LaPtH (Cmcm, No. 63); r2SCAN+rVV10; volume per atom: 17 Å³/atom
K$_2$CoO$_2$ (Ibam, No. 72); r2SCAN+U; volume per atom: 17 Å³/atom
Na$_2$SnO$_3$ (C2/m, No. 12); r2SCAN+rVV10; volume per atom: 12 Å³/atom
Rb$_2$Sn$_2$O$_3$ (R$\bar{3}$m, No. 166); r2SCAN meta-GGA; volume per atom: 23 Å³/atom; vs measured: volume = 23.07 Å³/atom (diffraction)
La2Th3N4 (R-3m); r2SCAN meta-GGA; volume per atom: 20 Å³/atom
Cs$_2$YbI$_2$Br$_2$ (Cmmm, No. 65); r2SCAN+rVV10; volume per atom: 42 Å³/atom
Ce2MoN3 (Immm); r2SCAN+rVV10; volume per atom: 14 Å³/atom
CoSn$_2$TaS$_8$ (Pm, No. 6); r2SCAN+rVV10; volume per atom: 21 Å³/atom
K$_3$Nb$_3$O$_6$(BO$_3$)$_2$ (P31m, No. 157); r2SCAN meta-GGA; volume per atom: 13 Å³/atom; vs measured: volume = 13.16 Å³/atom (diffraction)
AcS (Fm$\bar{3}$m, No. 225); r2SCAN meta-GGA; volume per atom: 28 Å³/atom
Li$_3$MgTaO$_5$ (P$\bar{1}$, No. 2); r2SCAN meta-GGA; volume per atom: 9 Å³/atom
Sr$_3$Sc$_2$O$_5$Br$_2$ (I4/mmm, No. 139); r2SCAN+rVV10; volume per atom: 17 Å³/atom
Pd$_8$Sb (I4/mmm, No. 139); r2SCAN meta-GGA; volume per atom: 15 Å³/atom
Na$_2$BeF$_4$ (Fddd, No. 70); r2SCAN meta-GGA; volume per atom: 12 Å³/atom; vs measured: Na2BeF4 (P21/c): volume = 12.51 Å³/atom (diffraction)
Na$_4$BaO$_3$ (R$\bar{3}$, No. 148); r2SCAN meta-GGA; volume per atom: 16 Å³/atom
Nd3CuAl5 (P-3m1); r2SCAN meta-GGA; volume per atom: 21 Å³/atom
FrSbO3 (R-3); rev-vdW-DF2; volume per atom: 22 Å³/atom
AlVO$_4$ (R$\bar{3}$, No. 148); r2SCAN+rVV10; volume per atom: 12 Å³/atom
BaCaSn$_2$ (Pmmn, No. 59); DFT (PBE); volume per atom: 35 Å³/atom
Bi$_2$InS$_4$Cl (C2/m, No. 12); vdW-DF3-opt2; volume per atom: 23 Å³/atom
KClF$_6$ (R$\bar{3}$m, No. 166); r2SCAN meta-GGA; volume per atom: 14 Å³/atom
CsSrH$_3$ (Pm$\bar{3}$m, No. 221); r2SCAN+rVV10; volume per atom: 23 Å³/atom
BaMgGa$_2$C$_6$ (R3m, No. 160); r2SCAN meta-GGA; volume per atom: 14 Å³/atom
B2 ZrRu (Pm$\bar{3}$m, No. 221); r2SCAN meta-GGA; volume per atom: 17 Å³/atom; vs measured: volume = 17.21 Å³/atom (diffraction)
MgGa$_2$Te$_4$ (R$\bar{3}$m, No. 166); r2SCAN+rVV10; volume per atom: 31 Å³/atom
PbCu$_2$O$_2$ (C2/c, No. 15); r2SCAN meta-GGA; volume per atom: 15 Å³/atom; vs measured: volume = 15.08 Å³/atom (diffraction)
Fe2P-type Pd$_2$Si; r2SCAN meta-GGA; volume per atom: 14 Å³/atom; vs measured: volume = 13.94 Å³/atom (diffraction)
Zr$_2$C (P$\bar{3}$m1, No. 164); r2SCAN meta-GGA; volume per atom: 17 Å³/atom
PbZrW$_2$S$_6$ (P6$_3$/m, No. 176); r2SCAN meta-GGA; volume per atom: 22 Å³/atom
K$_2$ZnSiO$_4$ (I$\bar{4}$, No. 82); r2SCAN meta-GGA; volume per atom: 14 Å³/atom
CaBe$_2$As$_2$ (P$\bar{3}$m1, No. 164); r2SCAN+rVV10; volume per atom: 17 Å³/atom
Na$_3$AlH$_6$ (P2$_1$/c, No. 14); r2SCAN meta-GGA; volume per atom: 11 Å³/atom; vs measured: volume = 10.59 Å³/atom (diffraction)